Task: estimate the PET-MAD-S 1.6 (machine-learned potential) result for Ta2Nb2CN3 (Cm).
Answer: average volume per atom 11.0 Å³/atom

Q: What does DFT-PBE give for Pb₂STe (R-3m)?
A: The average volume per atom is 31.0 Å³/atom.

Task: estimate the MACE-MPA-0 (machine-learned potential) result for Sc2InAlO6 (R3).
Answer: average volume per atom 11.4 Å³/atom

Q: What does PET-MAD-S 1.6 (machine-learned potential) give for GaAlPBi (Pmm2)?
A: The average volume per atom is 25.8 Å³/atom.

Q: What does vdW-DF-cx give for TaMoTe₄ (Pm)?
A: The average volume per atom is 25.5 Å³/atom.

Task: estimate the EAM (force field) result for CoPt₃Ni₂ (C2/m) (-0.75% (001) biaxial strain).
Answer: average volume per atom 12.7 Å³/atom

Task: estimate the MACE-MPA-0 (machine-learned potential) result for Na₃SbSeS₃ (R3m).
Answer: average volume per atom 25.1 Å³/atom

Q: What does EAM (force field) give for Fe5Co4Ni (R-3m) (+0.75% biaxial strain in the (0001) plane)?
A: The average volume per atom is 11.5 Å³/atom.

Q: What does r2SCAN+D3(BJ) give for MgSn2ZnO4 (P4/nmm)?
A: The average volume per atom is 14.4 Å³/atom.

Q: What does PET-MAD-S 1.6 (machine-learned potential) give for Li₂GaAlO₄ (C2/m) (+2% (001) biaxial strain)?
A: The average volume per atom is 8.6 Å³/atom.

Q: What does PBE+U give for NaZnCoF₆ (P4₂nm)?
A: The average volume per atom is 12.6 Å³/atom.

Q: What does PBEsol+D3(BJ) give for Cu₂ZnSnSSe₃ (Cm) (+1% (001) biaxial strain)?
A: The average volume per atom is 21.3 Å³/atom.

Task: estimate the PET-MAD-S 1.6 (machine-learned potential) result for alpha-cristobalite silicon(IV) oxide (P4₁2₁2).
Answer: average volume per atom 14.4 Å³/atom
In experiments on it, the volume is 14.35 Å³/atom (diffraction).

Q: What does PBE+D3(BJ) give for Au₂BrI (Amm2) (+2% (010) biaxial strain)?
A: The average volume per atom is 29.0 Å³/atom.

Task: estimate the DFT-PBE result for ZrTiSi₂ (Pmm2) (under 15 GPa).
Answer: average volume per atom 14.8 Å³/atom

Q: What does DFT-PBEsol give for CuIn₃ (C2/m)?
A: The average volume per atom is 21.3 Å³/atom.